First-principles data

- CuTa2S6 (C2/m): r²SCAN+rVV10 mean atomic volume 19.4 Å3/atom
- TlPuVO6 (C2): r²SCAN mean atomic volume 18.3 Å3/atom
- Na2YPuO4 (P2/m): r²SCAN mean atomic volume 14.4 Å3/atom
- La3In3Ga (C2/m): r²SCAN mean atomic volume 29.8 Å3/atom
- Sr2MgIn4Al3 (P-4m2): r²SCAN mean atomic volume 25.7 Å3/atom
- ordered Ba0.7Ca0.3 (Amm2): r²SCAN mean atomic volume 58.9 Å3/atom
- LiBH2 (Cm): r²SCAN mean atomic volume 7.7 Å3/atom
- Cs3Cu8Se6 (C2/m): r²SCAN mean atomic volume 22.5 Å3/atom; vs experiment: volume 22.98 Å³/atom (diffraction)
- SrAg2In (Pnma): r²SCAN mean atomic volume 25.3 Å3/atom
- CeZr2MoO8 (Cmmm): r²SCAN+U mean atomic volume 13.2 Å3/atom
- Cs3FeSe3 (Cmce): r²SCAN+rVV10 mean atomic volume 36.8 Å3/atom
- La3Ni9Si2 (Immm): r²SCAN mean atomic volume 16.1 Å3/atom